Computed values

ordered NiS0.5Se0.5 [P3m1, #156] / LDA / density of states within about 0.4 eV of the Fermi energy 0.750 states/eV per atom
InCu7O4 [C2/m], +0.75% biaxial strain in the (001) plane / PBEsol / first-shell Cu bond distance (max.) 1.845 Å / perpendicular strain ε⊥ along the (001) normal -1.216 %
Ti [P6/mmm] / PBEsol / volume 16.5 Å^3/atom; vs lab value: Ti (P63/mmc): volume 17.66 Å³/atom (diffraction)
ordered Zr0.5Ti0.5N [R-3m, #166], biaxial ε∥ = -3.6%, (0001) plane / LDA / density of states within about 0.2 eV of the Fermi energy 0.338 states/eV per atom / strain-induced change in total energy 42.85 meV/atom / average in-plane stress (tensile positive) -19.17 GPa
ordered Ba0.5Ca0.5F2 [R-3m, #166] / revPBE+D3(BJ) / elastic constant C33 101.1 GPa / elastic constant C44 33.41 GPa
Ca2SrP2O8 [R-3m, #166], +3.6% strain applied along the [0001] axis / r2SCAN / ⟨ε⊥⟩ -0.852 %
Ga3SbN4 [P-43m, #215] / PBE / density of states within about 0.2 eV of the Fermi energy 0.255 states/eV per atom
europium silver arsenide (EuAgAs) [P63/mmc, #194] / PBEsol / max. atomic spin moment ms 6.582 μB
RbMgF3 (rubidium magnesium trifluoride) [Pm-3m, #221], at the lattice parameters of CsMgF3 / PBEsol / static dielectric constant ε0 7.9
copper mercury carbide (Cu3HgC) [Pm-3m, #221], ε_biax = +2.4% in the (001) plane, all other strains zero / PBEsol / density of states within about 0.2 eV of the Fermi energy 0.320 states/eV per atom
pre-perovskite lead(II) titanate [I4/m, #87], +2% strain applied along the [110] axis / optB88-vdW / volume 15.3 Å^3/atom; vs lab value: unstrained PbTiO3 (I4/m): volume 14.65 Å³/atom (293 K, diffraction)
MgGeHf2O6 [R3, #146] / rev-vdW-DF2 / E_form -2.98 eV per atom
Cs2PtBr3F3 [Fmm2, #42] / PBEsol (remark: doubtful) / harmonic average of the effective mass of holes over crystal directions 1.220 m₀
HfGe5N8 [R-3m, #166] / rev-vdW-DF2 / electron effective mass m* 0.13 m₀
strontium silver silicide (SrAg2Si2) [I4/mmm, #139], biaxial ε∥ = +2%, (001) plane / PBE+D3 / density of states within about 0.2 eV of the Fermi energy 0.306 states/eV per atom / average in-plane stress (tensile positive) 2.031 GPa
rubidium magnesium cobalt fluoride (RbMgCoF6) [Imma, #74] / PBE+U / max. atomic spin moment ms 3.270 μB
ordered SnS1.25Se0.75 [R3m, #160] / GLLB-SC (remark: doubtful) / harmonic average of the effective mass of holes over crystal directions 1.379 m₀
BaSi6N8 [Imm2, #44], biaxial ε∥ = -0.5%, (100) plane / r2SCAN / lattice parameter a 7.959 Å / unit cell dimension b 9.306 Å / cell length c 4.816 Å / mass density 3.891 g cm⁻³ / avg. NN distance rNN 1.780 Å / minimum first-shell distance around Si 1.664 Å; vs lab value: BaSi6N8 (Imm2): a = 7.932, b = 9.344, c = 4.836 Å (powder X-ray diffraction, on the paper's own axes)
InGa2YN4 [P-42m] / PBEsol / volume 13.8 Å^3/atom
LaPb3 [Pm-3m] / PBE+SOC / volume 30.9 Å^3/atom; vs lab value: volume 29.52 Å³/atom (diffraction)
LaAgOSe [P3m1, #156] / PBE / lowest optical-branch frequency at the BZ center (negative for an imaginary mode) 43.18 cm^-1
elemental silicon-II, biaxial ε∥ = -1%, (001) plane / PBEsol / density of states within about 0.2 eV of the Fermi energy 0.351 states/eV per atom / average Fermi velocity 12.59 10⁵ m/s / average in-plane stress (tensile positive) -2.949 GPa
rock-salt hafnium(III) nitride [Fm-3m, #225] / PBEsol / density of states within about 0.2 eV of the Fermi energy 0.302 states/eV per atom / average Fermi velocity 11.01 10⁵ m/s / GH 167.0 GPa / E_VRH 421.0 GPa / elastic constant C11 650.5 GPa / elastic constant C12 114.1 GPa; vs lab value: shear modulus 141 GPa (isotropic average), Young's modulus 420 GPa (ceramic, 298 K, 5% porosity), C11 679 GPa (295 K, neutron scattering), C12 119 GPa (rock salt)
Co-Fe compound CoFe [P-6m2, #187], +2% strain applied along the [0001] axis / PBE (remark: doubtful) / volume 10.4 Å^3/atom; vs lab value: unstrained CoFe (Pm-3m): volume 11.66 Å³/atom (diffraction)
ordered In0.6Al0.4P [I-4m2, #119], biaxial ε∥ = +1%, (001) plane / PBEsol / lattice parameter a 4.079 Å / cell length c 28.23 Å / mass density 3.911 g cm⁻³ / avg. NN distance rNN 2.466 Å / minimum first-shell distance around P 2.400 Å / first-shell P bond distance (max.) 2.540 Å
ordered Ta0.5Nb0.5Al3 [Cmmm, #65], biaxial ε∥ = -0.75%, (010) plane / LAK / density of states within about 0.2 eV of the Fermi energy 0.115 states/eV per atom
Ba-Ag-Bi compound BaAgBi [P63/mmc, #194] / r2SCAN / volume 33.4 Å^3/atom; vs lab value: volume 32.17 Å³/atom (293 K, diffraction)
yttrium lanthanum aluminum oxide (YLaAl2O6) [P21/c, #14] / SevenNet-l3i5 (machine-learned potential) / volume 13.5 Å^3/atom
Sb2Se3 (diantimony triselenide) [Pnma, #62], +1.5% strain applied along the [010] axis / PBE+D3 / volume 28.4 Å^3/atom; vs lab value: unstrained Sb2Se3 (Pnma): volume 26.92 Å³/atom (diffraction)
CuAu-ordered Ga2SbAs [P-4m2] / SevenNet-0 (machine-learned potential) / volume 26.7 Å^3/atom
As4O3S3 [C2, #5] / optB88-vdW (remark: doubtful: it includes the strain energy of another functional's geometry) / E_form -0.73 eV per atom
lanthanum yttrium vanadium oxide (LaYV2O6) [P4/mmm, #123] / CHGNet 0.3.0 (machine-learned potential) (remark: not the ground state) / lowest optical-branch frequency at the BZ center (negative for an imaginary mode) -208.4 cm^-1